DFT results

| Crystal | Symmetry | Theory | Result | expt. |
|---|---|---|---|---|
| K$_{2}$S$_{2}$O$_{7}$ | C2/c | r²SCAN shifted to the HSE06 gap | onset of direct absorption at 1 per μm 8.54 eV; computed onset above band gap 1.04 eV; onset of direct absorption at 10 per μm 9.23 eV; direct absorption at 589 nm 0.00 per μm; efficiency of an ideal solar cell 0.5 μm thick by direct absorption 0.0 % | - |
| Hf-Zr compound HfZr$_{4}$ | Imma | DFT-r2SCAN | elastic constant (C11) 158 GPa; elastic constant (C12) 55.0 GPa; elastic constant (C13) 83.4 GPa; elastic constant (C22) 200 GPa; elastic constant (C23) 37.2 GPa; elastic constant (C33) 174 GPa | - |
| FeCa$_{2}$SbO$_{6}$ | I4/m | r²SCAN+U | energy above hull 38 meV/atom; density 5.00 g/cm³; formation energy with spin-orbit coupling -2.430 eV/atom | - |
| Pd-Cu compound Pd$_{7}$Cu$_{3}$ | C2/m | DFT-r2SCAN | plasma frequency 4.88 eV; rms Fermi velocity 3.54 ×10⁵ m/s; resistivity times mean free path 9.38 ×10⁻¹⁶ Ω m²; lowest plasma frequency 4.40 eV; highest plasma frequency 5.19 eV; resistivity times mean free path along best axis 8.06 ×10⁻¹⁶ Ω m² | - |
| Ca-Pt-Al compound Ca$_{2}$PtAl$_{3}$ | R-3m | DFT-r2SCAN | mean Bader basin volume (Ca) 13.7 Å³; mean Bader basin volume (Pt) 34.1 Å³; mean Bader basin volume (Al) 18.9 Å³ | - |
| Ni$_{2}$La$_{2}$SbAs | P-6m2 | DFT-HSE06 | computed band gap 0.00 eV | - |
| perovskite CeSrO$_{3}$ | - | DFT-r2SCAN | distance to the next valence band 0.00 eV | - |
| Li3BiI6 | C2 | r²SCAN+rVV10 | electron density of states mass 2.7 m_e; effective density of conduction states at 300 K 1.1e+20 per cm³; distance to the next conduction band 0.21 eV; hole mass 1.1 m_e; hole density of states mass 2.4 m_e; effective density of valence states at 300 K 9.1e+19 per cm³ | - |
| C$_{16}$H$_{22}$Ce$_{2}$O$_{14}$P$_{4}$ | P-1 | r²SCAN+rVV10 | electrons per atom (filled shells, Ce 5d) 1.1; band centre from the valence band top (filled shells, Ce 5d) -6.41 eV; electrons per atom (filled shells, Ce 4f) 1.2; band centre from the valence band top (filled shells, Ce 4f) -0.39 eV; electrons per atom (filled shells, H 1s) 0.5; band centre from the valence band top (filled shells, H 1s) -7.76 eV | - |
| lithium manganese oxide LiMn$_{2}$O$_{4}$ | C2/m | r²SCAN+U | electron density of states mass 0.59 m_e; effective density of conduction states at 300 K 1.1e+19 per cm³; distance to the next conduction band of its spin 0.30 eV; distance to the conduction bottom of the other spin 0.18 eV; hole mass 2.5 m_e; hole density of states mass 3.7 m_e | - |
| chromium telluride CrTe$_{2}$ | Cmce | r²SCAN+rVV10 | magnetic moment 0.85 μB/atom | CrTe2 (P-3m1): saturation moment per atom = 0.7 μB (magnetisation) |
| PtSbP | P2$_{1}$3 | DFT-r2SCAN | electron density of states mass 0.63 m_e; effective density of conduction states at 300 K 1.3e+19 per cm³; distance to the next conduction band 0.00 eV; hole mass 0.22 m_e; hole density of states mass 1.2 m_e; effective density of valence states at 300 K 3.5e+19 per cm³ | - |
| lanthanum iron platinum oxide La$_{2}$FePtO$_{6}$ | P-1 | r²SCAN+U | magnetic moment 0.00 μB/atom | - |
| Hf-Pt-Au compound Hf$_{3}$Pt$_{12}$Au | P4/mmm | DFT-r2SCAN | mean Bader basin volume (Hf) 11.3 Å³; mean Bader basin volume (Pt) 17.2 Å³; mean Bader basin volume (Au) 16.3 Å³ | - |
| HfGeS | P4/nmm | DFT-r2SCAN | quadrupole coupling size (Ge) 62.1 MHz; highest NQR line (Ge) 10.4 MHz; field gradient Vzz (S) -2.52 ×10²¹ V/m²; field gradient's asymmetry (S) 0.00; quadrupole coupling size (S) 4.22 MHz; highest NQR line (S) 2.11 MHz | - |
| SrCuGa2 | Cmcm | DFT-r2SCAN | volume 20.9 Å³/atom | - |
| HfThN$_{2}$Te | P2$_{1}$/m | DFT-r2SCAN | electrons per atom (filled shells, Th 6d) 1.9; band centre from the valence band top (filled shells, Th 6d) -3.32 eV; electrons per atom (filled shells, Th 5f) 0.6; band centre from the valence band top (filled shells, Th 5f) -2.19 eV; electrons per atom (filled shells, Hf 5d) 2.1; band centre from the valence band top (filled shells, Hf 5d) -3.45 eV | - |
| strontium nickel rhodium oxide SrNi$_{3}$Rh$_{4}$O$_{12}$ | Im-3 | r²SCAN+U | reflectance (450 nm) 30 %; reflectance (550 nm) 31 %; reflectance (633 nm) 30 %; reflectance (650 nm) 30 % | - |
| cesium thulium bismuth selenide Cs$_{3}$Tm$_{2}$BiSe$_{6}$ | C2/m | r²SCAN+rVV10 | volume 31.8 Å³/atom | - |
| Zr$_{2}$O$_{9}$As$_{2}$ | Cmce | DFT-r2SCAN | bulk modulus 139 GPa | - |
| TbNi4P2 | P42/mnm | DFT-r2SCAN | volume 12.8 Å³/atom | - |
| Ra2CdOsO6 | Fm-3m | DFT-HSE06 | computed band gap 1.07 eV | - |
| La-Fe-Al compound La$_{2}$Fe$_{2}$Al | P4/mbm | DFT-r2SCAN | width of hyperbolic range 0.00 eV; mean interband ε2 from 800 to 2500 nm 43 | - |
| SnCa$_{7}$Ge$_{2}$N$_{2}$ | Cmmm | DFT-r2SCAN | states at the Fermi level per eV per atom of its element (Ca 3d) 0.11; states at the Fermi level per eV per atom of its element (Sn 5s) 0.003; states at the Fermi level per eV per atom of its element (Sn 5p) 0.71; states at the Fermi level per eV per atom of its element (Ge 4s) 0.042; states at the Fermi level per eV per atom of its element (Ge 4p) 0.29; states at the Fermi level per eV per atom of its element (N 2p) 0.045 | - |
| NiTi$_{4}$O$_{20}$P$_{4}$ | P2$_{1}$/c | r²SCAN+U shifted to the HSE06 gap | refractive index at 589 nm (along b) 1.94; refractive index at 589 nm (nearly perpendicular to the ab plane) 1.98; refractive index at 589 nm (at 6° from a) 2.06 | - |
| yttrium nickel manganese oxide Y$_{2}$NiMnO$_{6}$ | C2/m | r²SCAN+U | volume 10.9 Å³/atom | - |
| Fe$_{10}$OF$_{19}$ | Amm2 | DFT-HSE06 | computed band gap 1.27 eV | - |
| CsCmW$_{2}$O$_{8}$ | C2/c | DFT-r2SCAN | hole mass (along a) 10 m_e; hole mass (along b) 18 m_e; hole mass (normal to the ab plane) 32 m_e | - |
| Ta$_{4}$CSe$_{5}$ | C2/m | DFT-r2SCAN | mean Bader charge (Ta) 1.65 e; mean Bader charge (C) -2.12 e; mean Bader charge (Se) -0.90 e | - |
| Y-Mg-Ir compound Y$_{2}$MgIr$_{2}$ | Immm | DFT-r2SCAN | permittivity at 633 nm (ε1) 0.04; permittivity at 633 nm (ε2) 16 | - |
| La2Pd4CuGe3 | P-4m2 | DFT-r2SCAN | reflectance (450 nm) 45 %; reflectance (550 nm) 45 %; reflectance (633 nm) 50 %; reflectance (650 nm) 51 % | - |
| beryllium vanadium fluoride BeVF$_{4}$ | Cmcm | r²SCAN+U | energy above hull 33 meV/atom; density 3.29 g/cm³ | - |